Calculated properties

When ordered W0.5Mo0.5Te2 (#8) is calculated with DFT-LDA (remark: doubtful: it includes the strain energy of another functional's geometry), the formation energy from the elements is -0.2 eV atom⁻¹. When a Cd_Al center in GaAlO3 (#2) (1 in 6) is calculated with DFT (PBE), the total spin moment m_s of the cell is 1 μ_B and the largest on-site spin moment is 0.132 μ_B. When gallium dichloride(001) (#52) (14.2 Å film) is calculated with HSE06@PBE, the EA is 2.9 eV. We ran optB86b-vdW on a neutral Va_N center in VWN2 (#44) (32-atom cell) and found that its density of electronic states g(E) within roughly 0.4 eV on either side of the Fermi level is 0.449 states/eV per atom. We ran SevenNet-l3i5+D3(BJ) (machine-learned potential) on a neutral Va_O center (5-fold site) in ordered Ba0.5Sr0.5TiO3 (#160) (30-atom cell, from the pure elements) and found that its formation energy E_f is 5.2 eV. When Se substituting for S (site 3 of 6) in PdZrWS6 (Cm) (1 in 18) is calculated with DFT (PBE) (remark: doubtful: it includes the strain energy of another functional's geometry), the energy of substitution is 0.2 eV. When the (010) surface of IrRhPd2 (C2/m) (5.4 Å film) is calculated with DFT (PBEsol), the work function is 5.1 eV. When a vanadium-for-Cr substitution (site 2 of 3) in Cr5Te8 (#164) (20% V) is calculated with r2SCAN meta-GGA, the density of electronic states g(E) within roughly 0.4 eV on either side of the Fermi level is 0.307 states/eV per atom, the spin polarization around the Fermi energy is 56.93 %, the total spin moment m_s of the cell is 13.26 μ_B and the largest on-site spin moment is 3.285 μ_B. We ran DFT-LDA on ordered GaP0.5As0.5(11-20) (#156) (3.9 Å film) and found that its theoretical E_g (direct) is 1.865 eV. Experimentally, GaP0.5As0.5 (alloy, F-43m) has a smallest direct gap of 2.04 eV (polycrystal, 1e+17 carriers per cm³, 300 K, electroreflectance). We ran rev-vdW-DF2 on a 2D form of GeSb2SeTe3 (#160) (1 layer) and found that its EA is 4.9 eV. We ran DFT-LDA on a 2D form of boron nitride (#42) (4 layers) and found that its theoretical E_g (direct) is 3.948 eV. In the lab, BN (hexagonal (h-BN), P63/mmc) shows a smallest direct gap of 6.4 eV (film, 300 K, photocurrent spectroscopy). When a neutral Va_Se center in Sb2SSeI2 (#11) (24-atom cell) is calculated with HSE06@PBE, the theoretical width of the largest electronic gap close to E_F is 1.838 eV and the theoretical E_LUMO − E_HOMO is 1.838 eV. We ran DFT (PBE) on ordered Cd0.5Zn0.5S0.5Se0.5(11-20) (#156) (6.1 Å film) and found that its theoretical E_g (direct) is 2.144 eV. In experiments on Cd0.5Zn0.5S0.5Se0.5 (wurtzite, P63mc), the band gap is 2.45 eV (film, 300 K, optical transmission). When an O_N center in Nb2Cr2CN (#99) (1 in 4) is calculated with DFT (PBEsol), the a is 3.036 angstrom, the c-axis lattice parameter is 7.240 angstrom, the mean distance between the dopant and its 6 nearest neighbours is 2.197 angstrom and the relative variation of the volume per atom is 0.179 %. We ran LAK on ordered Ga0.5Al0.5P(11-20) (#160) (11.7 Å film) and found that its EA is 4.1 eV. When CoNiSi4(100) (#12) (6.2 Å film) is calculated with DFT-LDA (remark: doubtful: it includes the strain energy of another functional's geometry), the surface energy per unit area is 1.6 J/m2. We ran PBEsol+D3(BJ) on the (110) surface of zinc-blende ZnSe (F-43m) (14.2 Å film) and found that its theoretical E_g (direct) is 1.533 eV. Experimentally, ZnSe (F-43m) has a band gap of 2.7 eV (p-type). We ran PET-OMAD-S (machine-learned potential) on ordered Ga0.6Al0.4As (#160) and found that its formation energy from the elements is -0.4 eV atom⁻¹. When a sheet of MnBiSbTe4 (R3m) (1 layer) is calculated with SCAN, the EA is 4.1 eV. We ran DFT (PBE) on half-Heusler niobium iron antimonide(110) (4.2 Å film) (remark: doubtful) and found that its average nearest-neighbour interatomic distance is 2.354 angstrom, its geometric slab thickness excluding atomic radii is 2.624 angstrom and its minimum interatomic distance is 2.226 angstrom. When strontium chloride(100) (#58) (6.6 Å film) is calculated with DFT (PBEsol), the VBM depth below vacuum is 7.5 eV. We ran DFT (PBE) on dhcp cobalt(10-10) (8.6 Å film) and found that its work function is 4.8 eV. Experiment gives Co (phase not stated) a work function of 5 eV (clean surface in vacuum). When a neutral Va_Ba center in ordered BaZr0.5Ti0.5O3 (#225) (40-atom cell, from the pure elements) is calculated with r2SCAN meta-GGA, the formation energy E_f is 9.7 eV. We ran DFT (PBE) on C54 titanium disilicide(100) (#70) (3.6 Å film) and found that its work function is 3.9 eV. In the lab, TiSi2 (Fddd) shows a work function of 4 eV (approximate mid-value of reported values).